First-principles data

Crystal & Space group & Case & Functional & Remark & Result & lab value \\
\hline
rhombohedral CuGeAsTe & R3m, no. 160 & - & the Boltzmann equation for a metal (on r²SCAN's electron-phonon coupling, with PBEsol's spin-orbit correction) & - & r2SCAN electron mean free path at 300 K, including any spin-orbit correction 8.4 nm; resistivity due to phonon scattering at 300 K, calculated with the r2SCAN functional and any correction for spin-orbit interaction 55.04 micro-ohm cm; 300 K resistivity of 8-nm-wide square nanowires from r2SCAN, corrected for spin-orbit interaction where applicable 94.0 micro-ohm cm; Drude relaxation time at 300 K (r2SCAN, with any spin-orbit correction) 15.4 fs; maximum-to-minimum directional resistivity ratio from r2SCAN with any spin-orbit coupling correction 1.49; minimum over directions of the phonon-limited resistivity ρ at 300 K (r2SCAN, with SOC correction if any) 48.97 micro-ohm cm & - \\
tetragonal Ti$_{2}$Co$_{3}$Sn$_{2}$ & P-4m2, no. 115 & - & DFT-r2SCAN & - & calculated density 7.93 g cm⁻³; signed distance to the hull of all other phases (positive above) 34 meV atom⁻¹; cohesive energy E$_{c}$ 4.63 eV/atom; Fermi-level density of states 0.61 per eV per atom & - \\
tetragonal La$_{2}$SnSe & I4$_{1}$/amd, no. 141 & - & Boltzmann equation in r²SCAN & without scattering by electrons; metallic, and in good metals electrons carry most of the heat; the lattice part leaves out scattering by electrons, so may be too high & r2SCAN Boltzmann-transport lattice thermal conductivity anisotropy (highest/lowest direction) at 300 K 1.29; 300 K lattice thermal conductivity (LTC) in the lowest-κ direction from r2SCAN Boltzmann transport calculations 8.33 W/(m·K); orientationally averaged κ$_{lat}$ at 300 K from r2SCAN 9.93 W/(m·K) & - \\
DyMoC2 & Pnma & - & DFT-r2SCAN & - & calculated density 9.05 g cm⁻³; signed distance to the hull of all other phases (positive above) 21 meV atom⁻¹; Fermi-level density of states 0.34 per eV per atom & - \\
W2C & P-31m & (10-10) surface & DFT-r2SCAN & - & work function 4.23 eV & W2C (phase not stated): work function 4.58 eV (Richardson value, A = 190 A/cm2K2, thermionic emission) \\
stishovite (SiO2) & P42/mnm & - & DFT-HSE06 & - & a-axis lattice thermal conductivity at 300 K (BTE, HSE06) 67.80 W/(m·K); κ$_{lat}$ along the b axis at 300 K from the phonon Boltzmann equation in HSE06 67.80 W/(m·K); component of the lattice thermal conductivity tensor along c at 300 K (DFT-HSE06, BTE) 125.69 W/(m·K); phonon mean free path at which the normalized cumulative κ$_{L}$ reaches 0.5 (BTE with HSE06, T = 300 K) 50.8 nm; average isotopically pure lattice thermal conductivity at 300 K (BTE, HSE06) 89.03 W/(m·K); HSE06-BTE ratio of four-phonon to total scattering for heat-conducting modes at T = 300 K 2.1 % & thermal conductivity 80 W/(m K) (single crystal, 295 K, time-domain thermoreflectance) \\
orthorhombic Cu$_{2}$MnTe$_{3}$ & Imm2, no. 44 & - & DFT-r2SCAN & - & site magnetic moment (max.) 4.09 μB; μ$_{0M}$ 0.26 T; modulus of the electron spin polarization P(E$_{F}$) 43 %; FM stabilisation energy against the most favourable competing order 38 meV per magnetic atom & - \\
rhombohedral CaBi$_{2}$Te$_{4}$ & R-3m, no. 166 & - & derived from perturbation theory for the dielectric response (r²SCAN) & - & largest principal refractive index 3.93; mean Born dynamical charge on Bi 4.79 e & - \\
orthorhombic Sr$_{2}$IrO$_{5}$ & Pnma, no. 62 & (100) slab & DFT-r2SCAN & - & surface energy σ 0.82 J m⁻² & - \\
Ag2HgSnTeS3 & Cm & - & HSEsol & - & calculated bandgap 0.61 eV & - \\
tetragonal Sr$_{2}$Ca$_{2}$Sb$_{2}$O & I4/mmm, no. 139 & - & r²SCAN, harmonic & - & r2SCAN frequency of the lowest optical mode at Γ (negative values denote imaginary frequencies) 74 cm^-1; r2SCAN maximum zone-center phonon frequency without the nonanalytic correction 298 cm^-1; min. cell-doubling phonon freq. (r2SCAN, imaginary as negative) 38 cm^-1; r2SCAN imaginary soft-mode frequency (most negative value, 0 if none) 0 cm^-1; highest lattice vibrational frequency from the r2SCAN meta-GGA 382 cm^-1; centre of gravity of the r²SCAN vibrational density of states 154 cm^-1 & - \\
Sr2V3O8 & C2/m & - & r²SCAN+U & - & rigidity modulus 45 GPa; E 120 GPa & - \\